First-principles data

| compound | symmetry | system | measured | theory | remark | highest phonon wavenumber at q = 0 (without LO–TO splitting) [cm⁻¹] |
|---|---|---|---|---|---|---|
| rhombohedral magnesium tin nitride | No. 160 | P = 10 GPa | - | PBE | without LO-TO splitting | 686 |
| trigonal Ga4TeSe3 | No. 156 | - | - | PET-OMat-S+D3(BJ) (machine-learned potential) | without LO-TO splitting | 293 |
| 2H-indium(III) arsenide | - | - | InAs (P63mc): highest zone-centre phonon 217.2 cm⁻¹ (nanostructure, 78 K, Raman scattering) | PBEsol | without LO-TO splitting | 210 |
| indium(III) antimonide | - | P = 2 GPa | InSb (F-43m) at ambient pressure: highest zone-centre phonon 184.8 cm⁻¹ | PBE | without LO-TO splitting | 175 |
| orthorhombic NbAg5Sn2 | No. 25 | - | - | MACE-MPA-0 (machine-learned potential) | without LO-TO splitting | 157 |
| cadmium telluride | - | - | highest zone-centre phonon 141 cm⁻¹ (Raman scattering) | Stillinger-Weber (force field) | without LO-TO splitting | 170 |
| rhombohedral germanium monotelluride | - | +0.8% equibiaxial strain in (0001) | unstrained GeTe (rhombohedral, R3m): highest zone-centre phonon 122 cm⁻¹ (A1 mode, Raman) | PBEsol | without LO-TO splitting | 119 |
| hexagonal tungsten phosphide | No. 187 | -3% equibiaxial strain in (0001) | - | PBEsol | without LO-TO splitting | 429 |
| rhombohedral GePb3C4 | No. 160 | - | - | PET-MAD-S 1.6 (machine-learned potential) | without LO-TO splitting | 835 |
| trigonal KTlCl2 | No. 164 | - | - | LDA | without LO-TO splitting | 169 |
| Au3Cd | Pm-3m | at 12 GPa | - | SCAN | without LO-TO splitting | 176 |
| monoclinic PtRuGeSi | No. 6 | - | - | PET-OMat-S (machine-learned potential) | without LO-TO splitting | 395 |
| trigonal ZrSiC2 | No. 156 | +2% equibiaxial strain in (0001) | - | MACE-MPA-0 (machine-learned potential) | without LO-TO splitting | 680 |
| orthorhombic TaRe | No. 65 | ε_[010] = +1%, uniaxial | - | PBEsol | without LO-TO splitting | 207 |
| Sb2TaNbS8 | - | freestanding sheet, in-plane εxx = εyy = +0.5% | - | PBE | without LO-TO splitting | 335 |
| tetragonal gallium orthophosphate | No. 82 | lattice fixed to that of AlPO4 | - | SevenNet-0 (machine-learned potential) | without LO-TO splitting | 1005 |
| trigonal Cd2SeTe | No. 156 | - | - | AM05 | without LO-TO splitting | 178 |
| Al5PAs2Sb2 | Imm2 | - | - | SevenNet-l3i5 (machine-learned potential) | without LO-TO splitting | 387 |
| cubic Ba2ZrSnO6 | No. 225 | - | - | PBE | without LO-TO splitting | 731 |
| tetragonal Fe5Co2Pt2Mn | No. 123 | - | - | PET-OMat-S (machine-learned potential) | without LO-TO splitting | 263 |
| trigonal In2GaAl3Sb6 | No. 156 | - | - | PET-OMat-S (machine-learned potential) | without LO-TO splitting | 306 |
| monoclinic GeSi2N4 | No. 6 | - | - | PBE | without LO-TO splitting | 999 |
| Y2ScGaN4 | Cm | - | - | PET-OMAD-S+D3(BJ) (machine-learned potential) | without LO-TO splitting | 624 |
| hexagonal NbTaN2 | No. 187 | - | - | MACE-MPA-0 (machine-learned potential) | without LO-TO splitting | 566 |
| rhombohedral InGaAl2S6 | No. 146 | - | - | MACE-MPA-0 (machine-learned potential) | without LO-TO splitting | 349 |
| c-zirconium dioxide | - | P = 2 GPa | ZrO2 (monoclinic, P21/c) at ambient pressure: highest zone-centre phonon 757 cm⁻¹ (highest Raman-active mode, Raman spectroscopy) | rigid-ion Morse (force field) | without LO-TO splitting | 721 |
| trigonal MgZnO2 | No. 156 | +1.6% equibiaxial strain in (0001) | - | RPBE | without LO-TO splitting | 500 |
| B2 iron monoaluminide | - | - | - | MEAM (force field) | without LO-TO splitting | 235 |
| rhombohedral Au4SrP2 | No. 166 | - | - | MACE-MPA-0 (machine-learned potential) | without LO-TO splitting | 159 |
| hexagonal Nb5P6 | No. 193 | - | - | PET-OMat-S (machine-learned potential) | without LO-TO splitting | 397 |
| tetragonal strontium magnesium tungstate | No. 87 | P = 5 GPa | Sr2MgWO6 (I4/m) at ambient pressure: highest zone-centre phonon 857 cm⁻¹ (powder, Raman) | PBE | without LO-TO splitting | 841 |
| niobium disulphide | - | freestanding sheet | - | PBEsol | without LO-TO splitting | 387 |